Calculated properties

We ran hybrid DFT (HSE06) on ordered InP0.5As0.5 (space group P-4m2, #115) (+3.6% shear strain between [110] and [001]) and found that its calculated band gap is 0.82 eV.
We ran DFT (PBE) on ordered ZnS0.4Se0.4Te0.2 (space group R3m, #160) (+1.6% biaxial strain in the (10-10) plane) (remark: doubtful: the gap is so narrow that the bands may be crossed or inverted) and found that its calculated band gap is 0.04 eV.
We ran DFT (r2SCAN) on ordered NaMg0.5Cd0.5 (space group P63/mmc, #194) (+1.5% uniaxial strain along [1-100]) and found that its calculated band gap is 0.00 eV.
We ran PBE0@PBE on ordered MgGe0.5Si0.5N2 (space group P21, #4) and found that its calculated band gap is 5.55 eV.
We ran hybrid DFT (HSE06) on PbZnO2 (space group Pmma, #51) (on the lattice of SnZnO2) and found that its calculated band gap is 1.62 eV.
When ordered In0.5Ga0.5P0.5Sb0.5 (space group R3m, #160) is calculated with hybrid DFT (HSE06), the calculated band gap is 0.46 eV.
When Cd2TiSiO6 (space group Fm-3m, #225) is calculated with hybrid DFT (HSE06), the calculated band gap is 2.09 eV.
Measurements on unstrained BaZr0.5Ti0.5O3 (alloy, Pm-3m) find a band gap of 3.3 eV (diffuse reflectance). When ordered BaZr0.5Ti0.5O3 (space group Fm-3m, #225) (-1.5% uniaxial strain along [110]) is calculated with rev-vdW-DF2, the calculated band gap is 2.37 eV.
We ran r²SCAN+rVV10 on AlB2N3 (space group Fmm2, #42) and found that its calculated band gap is 2.65 eV.
We ran DFT (r2SCAN) on Hf2ZrNb2N5 (space group R3m) and found that its calculated band gap is 0.00 eV.
When unstrained LaAlO3 (phase not stated) is measured, the band gap is 5.8 eV. We ran PBE0@PBE on cubic perovskite lanthanum aluminum oxide (-3% uniaxial strain along [110]) and found that its calculated band gap is 5.56 eV.
When unstrained MgSiO3 (enstatite, Pbca) is measured, the band gap is 8.8 eV (300 K, normal-incidence specular reflectance). We ran HSE06@PBE on MgSiO3 (space group R32) (+2.4% uniaxial strain along [1-100]) and found that its calculated band gap is 6.59 eV.
When ordered LiTa0.5Nb0.5O3 (space group P4/mmm, #123) is calculated with DFT-LDA, the calculated band gap is 1.64 eV.
When CaTiO2F2 (space group R3m) is calculated with DFT (PBEsol), the calculated band gap is 2.82 eV.
Experimentally, KLuS2 (R-3m) has an optical gap of 4.03 eV (at room temperature, by photoluminescence excitation, on Eu-doped single-crystalline platelets). We ran PBE0@PBE on potassium lutetium sulfide (KLuS2) (space group R-3m, #166) and found that its calculated band gap is 4.14 eV.
We ran DFT-LDA on BiTiO3 (space group Pm-3m, #221) (at 2 GPa) and found that its calculated band gap is 0.00 eV.
Experimentally, unstrained NbN (Fm-3m) has a band gap of 0 eV (a metal, no gap). We ran DFT-LDA on WC-type niobium mononitride (space group P-6m2, #187) (+2.25% biaxial strain in the (0001) plane, other dimensions held) and found that its calculated band gap is 0.00 eV.
When B4N2AsP (space group P1, #1) (+2% uniaxial strain along [001]) is calculated with WC, the calculated band gap is 0.00 eV.
When ordered Ge0.5Si0.5O2 (space group P21/c, #14) is calculated with GW (G₀W₀@PBE), the calculated band gap is 5.20 eV.
Experimentally, LaGaO3 (orthorhombic perovskite, Pnma) has a band gap of 4.4 eV. When lanthanum gallate (LaGaO3) (space group Imma, #74) is calculated with DFT (PBEsol), the calculated band gap is 3.46 eV.
We ran HSEsol on Cd2Zn3S3Se2 (space group R3m) and found that its calculated band gap is 2.19 eV.
When Ti2Sn3O10 (space group Cmmm, #65) (+1.5% shear strain between [001] and [010]) is calculated with HSE06+D3(BJ), the calculated band gap is 3.31 eV.
We ran PBE0 on SnSiC2 (space group P-4m2) (+1.6% biaxial strain in the (001) plane) and found that its calculated band gap is 2.95 eV.
When In2AlP2Sb (space group I-4m2, #119) (+1.5% biaxial strain in the (001) plane) is calculated with revPBE, the calculated band gap is 0.33 eV.